First-principles data

compound  space group  functional  calculated band gap [eV]  experiment
RbScP2S6  Fdd2  hybrid DFT (HSE06)  3.7  -
Cs2CoPd2Se4  Fmmm  hybrid DFT (HSE06)  1.7  -
Ag3PTe4  Pmn2_1  hybrid DFT (HSE06)  0.6  -
AlNaSi  P4/nmm  hybrid DFT (HSE06)  0.0  band gap = 0 eV (a metal, no gap)